[r2SCAN+D3(BJ)] As₂Se₃ (arsenic(III) selenide) (R3̄m), +3.6% biaxial strain in the (0001) plane: atomic volume = 23.7 Å³ per atom [experimental value: unstrained As2Se3 (P21/c): volume 25.93 Å³/atom (diffraction)]
[WC] NaSc2BiO6 (R3), at 8 GPa: atomic volume = 12.0 Å³ per atom
[r2SCAN+SOC] ordered BaLuAgSe₀.₅S₂.₅ (Cm): reciprocal of the direction-averaged inverse hole effective mass = 0.564 m_0
[r2SCAN meta-GGA] L12 CoNi₃ (Pm3̄m), +0.8% biaxial strain in the (001) plane (remark: doubtful: the cells may be in different spin or electronic states, so their differences needn't come from the stated change; without LO-TO splitting): maximum zone-center phonon frequency (no LO-TO splitting) = 306 cm^-1
[PET-OMAD-S (machine-learned potential)] Ca₅MgTe₆ (P31m) (remark: doubtful): ΔH_f = -1.38 eV atom⁻¹
[r2SCAN meta-GGA] Sc₂SnTe (R3m): product of resistivity and electron mean free path in the ab plane = 57.37 10⁻¹⁶ Ω m², (ρλ)_c = 51.68 10⁻¹⁶ Ω m²
[N12] ordered CuIn₀.₅Ga₀.₅Se₂ (I4̄2m): atomic volume = 22.9 Å³ per atom
[r2SCAN+rVV10] ordered Mg₀.₅Hg₀.₅Te₀.₅Se₀.₅ (Cm) (remark: doubtful: it includes the strain energy of another functional's geometry): ΔH_f = -0.71 eV atom⁻¹
[DFT (PBEsol)] ordered Ga₀.₇₅Al₀.₂₅P₀.₂₅As₀.₇₅ (Pmm2), +0.5% biaxial strain in the (001) plane: calculated minimum vertical band gap = 0.969 eV
[DFT (PBEsol)] As₂CsMg₄P (P4/mmm), +1% biaxial strain in the (100) plane: strain energy E_s = 1.084 meV/atom, direction-averaged in-plane stress σ_ip (positive for tension) = 0.665 GPa
[r2SCAN+D3(BJ)] zinc-blende magnesium selenide, +2.4% biaxial strain in the (111) plane (remark: without LO-TO splitting): maximum zone-center phonon frequency (no LO-TO splitting) = 269 cm^-1
[DFT (PBEsol)] ordered InP₀.₆As₀.₄ (Imm2): G_VRH = 29.96 GPa, VRH Young's modulus = 77.41 GPa, Poisson's ratio ν_H in the Hill approximation = 0.292, empirically estimated Vickers hardness = 4.525 GPa, longitudinal acoustic velocity (polycrystalline average) = 4.461 km/s
[DFT (PBEsol)] AgAl₄ (I4/mmm): K_0 = 92 GPa
[MACE-MPA-0 (machine-learned potential)] Co₂Ta₃W (Fmm2), +0.75% biaxial strain in the (001) plane: atomic volume = 15.3 Å³ per atom
[DFT (PBEsol)] AgAuBaF₆ (C2), +6.75% shear strain between [001] and [010]: strain energy E_s = 0.871 meV/atom, τ = 0.249 GPa
[HSE06 hybrid DFT] AuLiO₂Sc₂Te₂ (P4̄m2): calculated minimum vertical band gap = 1.081 eV
[mBEEF] wurtzite zinc telluride, +1.5% biaxial strain in the (10-10) plane, other dimensions held: calculated band gap = 1.56 eV [experimental value: ZnTe (P63mc): band gap 2.3 eV (nanostructure, micro-photoluminescence of single nanowires at room temperature)]
[r2SCAN meta-GGA] chalcopyrite AgGaS2 (I-42d): a = 5.750 Å, calculated density = 4.668 g/cm³, mean nearest-neighbour (NN) spacing = 2.354 Å, average bond length from Ag to its 4 closest atoms = 2.553 Å [experimental value: a = 5.74 Å (chalcopyrite, X-ray diffraction), density 4.58 g/cm³]
[r2SCAN meta-GGA] Hf₃S₄Te₂ (P3m1) (remark: doubtful: it includes the strain energy of another functional's geometry): ΔH_f = -1.52 eV atom⁻¹
[B3PW91] Ga₂Te₃ (digallium tritelluride) (Imm2): calculated minimum vertical band gap = 1.456 eV
[r2SCAN+rVV10] Ta2Ni4Al3Ga3 (I4/mmm), on the lattice of V2Ni4Al3Ga3: DOS within ~0.4 eV of E_F = 0.396 states/eV per atom
[MACE-MPA-0 (machine-learned potential)] AuMoZr₂ (Fm3̄m): lowest zone-centre optic mode frequency (negative when imaginary) = 131.3 cm^-1
[r2SCAN meta-GGA] Cu₃Se₃TaTe (R3m): electron band mass = 1.03 m_0
[r2SCAN meta-GGA] AlMgPtRu (F4̄3m): electron-phonon resistivity at 300 K = 3.2 μΩ-cm
[r2SCAN meta-GGA] CoMoN₂ (P6₃/mmc), on the lattice of CdMoN2: lowest zone-centre optic mode frequency (negative when imaginary) = -59.83 cm^-1
[DFT (PBEsol)] AlAs₆In₅ (P3m1), -1.5% uniaxial strain along [1-100] (remark: without LO-TO splitting): maximum zone-center phonon frequency (no LO-TO splitting) = 345 cm^-1
[RPA@r2SCAN] Li₂Na₂O₄Zr (C2/m): ΔH_f = -2.53 eV atom⁻¹
[HSE06 hybrid DFT] BLaNTi (P4/nmm) (remark: doubtful: it includes the strain energy of another functional's geometry): ΔH_f = -0.85 eV atom⁻¹
[BLYP] ordered SnS₀.₅Te₀.₅ (Cm) (remark: doubtful: it relaxed to a cell whose proportions differ from the given one's by over 8%): atomic volume = 34.2 Å³ per atom
[DFT-LDA] ordered Cd₀.₂₅Zn₀.₇₅Se₀.₇₅Te₀.₂₅ (Cm), -1.5% uniaxial strain along [001]: calculated band gap = 0.32 eV
[SG4] Cu₃Rh₂ (R3̄m): atomic volume = 12.4 Å³ per atom
[PET-OMat-S (machine-learned potential)] cubic double perovskite barium magnesium tungstate: average lattice thermal conductivity at room temperature = 6.220 W/m-K, average lattice thermal conductivity of the isotopically pure crystal at room temperature = 6.271 W/m-K